Simulation summary

Compound; Space group; Case; Theory; Remark; Result; experiment
TaV2C; P4/nmm; -; r²SCAN; -; "ρ_calc 9.72 g/cm3; signed distance to the hull of all other phases (positive above) 73 meV per atom; E_coh per atom 6.65 eV atom⁻¹; density of states at the Fermi level 0.56 per eV per atom"; -
(1 1 1) Zr2BeSi surface; P2_1/m; -; r²SCAN; -; surface formation energy 1.99 J/m²; -
La3Ir2; R-3; -; linear response in LDA; -; maximum Stoner product Iχ_0 0.62; -
TmFe2B2; I4/mmm; -; r²SCAN; 4f moments left out; net magnetic moment μ 0.65 μB/atom; -
wurtzite-derived zinc silicon nitride; -; -; a search for surface states (r2SCAN); may differ on a face or cut of like energy; "computed band gap narrowing due to unoccupied surface states 0.59 eV; computed extent of occupied surface states into the band gap 0.79 eV; computed energy range of the band gap covered by surface states 1.37 eV"; -
Ca(VO)2(PO4)2; Fdd2; element: V; PBEsol+U+V (U and V by linear response); -; maximum atomic moment m_max within PBEsol+U+V 0.75 μB; -
Rb2AlF5 (rubidium pentafluoroaluminate); P4/mmm; ion: F, by: vacancy, directions: 3; a search for hops corrected in HSE06 (with a learned potential, which alone relaxed some or all structures); -; HSE06 migration energy for three-dimensional vacancy-mediated F diffusion 1.296 eV; -
CO2 (carbon dioxide); R-3c; -; an optimally tuned hybrid (PBE-based); -; "computed smallest vertical gap minus fundamental gap at the optimally tuned hybrid level 0.11 eV; tuned short-range Hartree–Fock exchange fraction 47.4 %; second central moment of the Wannier function used in the tuning procedure 2.08 Å²"; -
Sr8As5Br; I-4; -; r2SCAN+rVV10; -; bulk modulus 38 GPa; -
Sm2AlGe3; Pnma; -; r²SCAN; -; volume per atom 22.0 Å3/atom; -
Ca12Bi7AlGe12O48; R-3; -; r2SCANh; -; formation energy -2.26 eV atom⁻¹; -
HoMn2Ge2; I4/mmm; -; r²SCAN; -; formation energy -0.58 eV atom⁻¹; -
(0 2 1) Pd3B surface; Pnma; -; r²SCAN; -; surface formation energy 1.60 J/m²; -
(3 1 -2) Ta2V3C4 surface; C2/m; -; r²SCAN; -; surface formation energy 1.96 J/m²; -
Bi2Ge2S5; P-3m1; -; r2SCAN+rVV10; -; formation energy -0.30 eV atom⁻¹; -
Sc3CuGa2; P-3m1; -; r²SCAN; -; bulk modulus 89 GPa; -
Ti7Bi; I4/mmm; -; r2SCAN+rVV10; -; net magnetic moment μ 0.00 μB/atom; -
Hf3TaN; Pm-3m; (100) surface; RPBE; -; energy of hydrogen adsorption with the revised Perdew–Burke–Ernzerhof (RPBE) functional -0.78 eV; -
Mn3(SeO3)4; P-1; -; r2SCAN+U+rVV10; the magnetic order is undecided; net magnetic moment μ 0.68 μB/atom; -
SrSeO4 (strontium selenate); I4_1/a; (1 1 2) face; r²SCAN; -; surface formation energy 0.59 J/m²; -
Ag2ZnP2S6; C2/c; -; HSE06+D3; -; computed band gap 3.06 eV; -
ZnNi9O10; P-1; -; r2SCAN+U; -; O vacancy formation energy E_vac at the surface 4.74 eV; -
Cu2ZnGeTe2S2; C2; -; HSE06; -; computed band gap 1.10 eV; -
Ba16NbP7O24N8; Cm; -; r2SCANh; -; volume per atom 16.4 Å3/atom; -
La3Pd6Al2; Im-3m; -; r²SCAN; -; formation energy -0.86 eV atom⁻¹; -
Mg17Al11Pb; Cm; -; r²SCAN; -; volume per atom 20.2 Å3/atom; -
ZrS3 (zirconium trisulfide); P2_1/m; -; optB86b-vdW; -; formation energy -1.33 eV atom⁻¹; formation enthalpy -619.8 kJ/mol (powder, assessed value from Chemical Thermodynamics of Zirconium)
Hg3CdTe4; P-43m; interstitial H; a hydrogen-like model (on r2SCAN+rVV10's band mass); a hydrogen-like estimate; "distance of the deepest charge transition level from the closer band edge 0.00 eV; defect donor level below the conduction band edge 0.00 eV"; -
Sr4Ir6O19; I23; neutral O vacancy; r²SCAN; -; net moment change per monovacancy (ΔM_vac) 2.9 μB; -
ZnTiNb2O8; C2/c; -; r²SCAN; -; bulk modulus 179 GPa; -
BaNiTeO6; P312; neutral Ni vacancy; r2SCAN+U; -; net moment change per monovacancy (ΔM_vac) 0.00 μB; -
BiTiNbO6; Pna21; -; r2SCAN+U; the crystal is unstable; decomposition energy per O2 released 5.10 eV per molecule; -